Simulation summary

compound & symmetry & theory & result & experiment \\
\hline
Ag$_3$Co$_3$Sb$_4$ & #12 & r2SCAN+rVV10 & volume 17.7 Å³/atom & - \\
GaLaO$_3$ & #11 & r2SCAN & computed least direct gap 1.80 eV & GaLaO3 (Pnma): band gap 4.4 eV \\
AsCu$_3$P & #137 & r2SCAN+rVV10 & formation energy 0.04 eV/atom & - \\
Cu$_2$O$_5$Ru$_2$ & #2 & r2SCAN & magnetic moment 0.00 μB/atom & - \\